DFT results

Formula & Symmetry & expt. & Functional & Result \\
\hline
DyYN2 & P4/mmm & - & r2SCAN & electron mass m* in the basal (ab) plane 0.20 m₀; electron effective mass m_e* along the c direction 0.21 m₀ \\
NiNbZrP & P2₁/m, #11 & - & r2SCAN & formation energy -0.9 eV/atom \\
InZn₂RbBr₆ & C2/c, #15 & - & r2SCAN+rVV10 & In 5p orbital occupancy per atom 0.9; Br 4p orbital occupancy per atom 5.6; normalized first moment of the occupied Br 4p projected density of states about the VBM -2.04 eV \\
InIr₄Sc₅ & P4/mmm, #123 & - & r2SCAN & absorptive part of the interband relative permittivity at 0.5 eV 42; absorptive part of the interband relative permittivity at 0.75 eV 51; absorptive part of the interband relative permittivity at 1 eV 57; absorptive part of the interband relative permittivity at 1.25 eV 47; absorptive part of the interband relative permittivity at 1.5 eV 29; absorptive part of the interband relative permittivity at 2 eV 13 \\
orthorhombic Mo₂C & - & bulk modulus 307 GPa (by high-pressure x-ray diffraction) & r2SCAN & incompressibility 308 GPa \\
MoW₁₄Zr & Cmmm, #65 & - & r2SCAN & NN W–W separation 2.71 Å; nearest-neighbour W–Mo distance 2.76 Å; nearest-neighbour Zr–W distance 2.76 Å \\
SrP3N6H & P21/c & - & r2SCAN with spin–orbit coupling & electronic band gap at the r2SCAN+SOC level 4.98 eV \\
Ga₂IrNiCa & I4̄m2, #119 & - & r2SCAN & incompressibility 102 GPa \\
ScBi2 & I4/mmm & - & r2SCAN+rVV10 & product of resistivity and electron mean free path along the least favourable axis 26.2 ×10⁻¹⁶ Ω m² \\
NiOCl & Pmmn, #59 & - & HSE06 & size of the largest magnetic moment inside any nickel atomic sphere 1.20 μB; size of the largest magnetic moment inside any oxygen atomic sphere 0.16 μB \\
Ca₃Ba₈ & C2/m, #12 & - & r2SCAN & Ba 5p orbital occupancy per atom 6.0; occupied Ba 5p band center relative to the Fermi level -14.72 eV \\
YCaIO₆ & P3̄1c, #163 & - & r2SCAN & V_zz(I) 1.10 ×10²¹ V/m²; EFG asymmetry parameter η at the I site 0.00; modulus of the iodine nuclear quadrupole coupling e²Qq/h 18.3 MHz; highest zero-field quadrupole resonance frequency of the I nuclei 5.49 MHz; V_zz(O) 14.0 ×10²¹ V/m²; EFG asymmetry parameter η at the O site 0.15 \\